{"formula": "Nb3Se4", "sg": "No. 176", "xc": "r²SCAN", "mean atomic volume [A^3/atom]": 22.0, "expt.": "volume = 21.48 Å³/atom (diffraction)"}
{"formula": "Sr15SnW8O40", "sg": "P1", "xc": "r2SCANh", "mean atomic volume [A^3/atom]": 13.9}
{"formula": "CsAl3Si2F18", "sg": "P3m1", "xc": "r²SCAN", "mean atomic volume [A^3/atom]": 13.8}
{"formula": "Co15LuS32Zn8", "sg": "No. 160", "xc": "r²SCAN", "mean atomic volume [A^3/atom]": 16.2}
{"formula": "BBa3C25F5La", "sg": "No. 1", "xc": "r²SCAN", "mean atomic volume [A^3/atom]": 11.7}
{"formula": "CaTh(PO4)2", "sg": "Pnma", "xc": "r²SCAN", "mean atomic volume [A^3/atom]": 13.1}
{"formula": "NRuSc10Sn5", "sg": "No. 8", "xc": "r²SCAN", "mean atomic volume [A^3/atom]": 21.1}
{"formula": "MoPS8Se8Si6", "sg": "No. 1", "xc": "r2SCAN+rVV10", "mean atomic volume [A^3/atom]": 24.4}
{"formula": "Ca5Mg4Si4", "sg": "No. 87", "xc": "r²SCAN", "mean atomic volume [A^3/atom]": 24.2}
{"formula": "ScSe", "sg": "No. 194", "xc": "r²SCAN", "mean atomic volume [A^3/atom]": 20.6, "expt.": "ScSe (Fm-3m): volume = 20.09 Å³/atom (diffraction)"}
{"formula": "Br3LiY2", "sg": "No. 139", "xc": "r²SCAN", "mean atomic volume [A^3/atom]": 26.6}
{"formula": "As5O14Sc", "sg": "No. 4", "xc": "r²SCAN", "mean atomic volume [A^3/atom]": 14.2}